Simulation summary

[DFT (PBEsol)] C4 Mo1 Nb2 Ta1 (Cm): volume = 10.8 Å³ per atom
[DFT (LDA)] 1T-VTe2 (P-3m1), no spin: volume = 22.6 Å³ per atom [observed: VTe2 (C2/m): volume = 24.47 Å³/atom (diffraction)]
[SevenNet-l3i5 (machine-learned potential)] Fe2 In1 Y2 (Cmmm), +0.8% biaxial strain in the (010) plane: volume = 21.4 Å³ per atom
[hybrid DFT (HSE06)] ScPt5Sb (P4/mmm), at 1.5 GPa: volume = 17.0 Å³ per atom
[PET-OMat-S (machine-learned potential)] Au1 Hf3 N1 (Pm-3m), -2% biaxial strain in the (110) plane: volume = 16.7 Å³ per atom
[DFT (PBEsol)] Mg1 O8 Sb4 (P-1): volume = 14.2 Å³ per atom
[DFT (r2SCAN)] Ag2 Ca1 I4 (C2/m): volume = 37.8 Å³ per atom
[hybrid DFT (HSE06)] R-diniobium pentoxide (C2/m), -1.5% biaxial strain in the (100) plane: volume = 13.7 Å³ per atom [observed: unstrained Nb2O5 (C2/m): volume = 14.64 Å³/atom (diffraction)]
[DFT (r2SCAN)] NbVBr6 (Fm-3m): volume = 34.7 Å³ per atom
[hybrid DFT (HSE06)] Cr7 Ge1 (Pm-3), +1% biaxial strain in the (111) plane: volume = 11.5 Å³ per atom
[CAM-B3LYP] Ge1 S1 Sr3 (Pm-3m): volume = 35.0 Å³ per atom
[PET-MAD-S 1.6 (machine-learned potential)] Cd1 Se5 Sn4 (I4/m): volume = 26.6 Å³ per atom
[MACE-MPA-0+D3(BJ) (machine-learned potential)] Sn2PtS3Se3 (P3m1), +0.8% biaxial strain in the (0001) plane: volume = 22.8 Å³ per atom
[r²SCAN+D3(BJ)] tetradymite-type Bi2Se2Te: volume = 30.8 Å³ per atom [observed: volume = 29.43 Å³/atom (diffraction)]
[hybrid DFT (HSE06)] Al4 Ir5 W1 (P4/mmm): volume = 13.5 Å³ per atom
[DFT (LDA)] Ni1 Pt3 S4 (Fmmm): volume = 17.3 Å³ per atom
[MS-B86bl] O4 Sr2 Ta1 (I4/mmm), +3% uniaxial strain along [100]: volume = 15.2 Å³ per atom
[PET-OMat-S (machine-learned potential)] Pd1 Si2 V2 (P4/mbm): volume = 13.6 Å³ per atom
[DFT (PBEsol)] Ba1 O6 Pb1 Ta2 (P4/mmm), +2% biaxial strain in the (001) plane: volume = 13.8 Å³ per atom
[rVV10] rock-salt tantalum(IV) carbide (Fm-3m), +0.8% biaxial strain in the (001) plane: volume = 11.5 Å³ per atom [observed: unstrained TaC (Fm-3m): volume = 11.04 Å³/atom (diffraction)]
[r²SCAN+D3(BJ)] CaSbS3 (R-3): volume = 26.4 Å³ per atom
[SevenNet-0 (machine-learned potential)] Ga1 H6 Y1 (Fm-3m): volume = 13.8 Å³ per atom
[DFT (PBEsol)] strontium titanium trioxide (I4/m), -2% biaxial strain in the (001) plane: volume = 13.5 Å³ per atom [observed: unstrained SrTiO3 (Pm-3m): volume = 11.91 Å³/atom (diffraction)]
[DFT (PBEsol)] C1 La1 Nb1 Si2 V1 (P4/mmm), at 10 GPa: volume = 15.3 Å³ per atom